optB86b-vdW predicts that LiInSSe [I2$_1$2$_1$2$_1$] (+3% [100] uniaxial strain, lateral dimensions fixed) has a theoretical minimum direct band gap of 1.824 eV.

r2SCAN+rVV10 gives Sr$_2$Fe$_2$OS$_2$F$_2$ [I4/mmm] a volume of 15.9 Å^3/atom. In experiments on it, the volume is 16.32 Å³/atom (293 K, diffraction).